Computed values

rutile niobium dioxide by MACE-MPA-0 (machine-learned potential) => volume 12.2 Å³ per atom [measured: NbO2 (I41/a): volume = 11.68 Å³/atom (diffraction)]
In3GaAs2Sb2 (space group Cm), +1.2% biaxial strain in the (010) plane by r²SCAN => lattice constant a 14.77 Å, lattice constant b 4.369 Å, lattice constant c 7.738 Å, density 5.455 g/cm³, mean distance to the nearest neighbour 2.621 Å, shortest distance from In to its first shell of neighbours 2.654 Å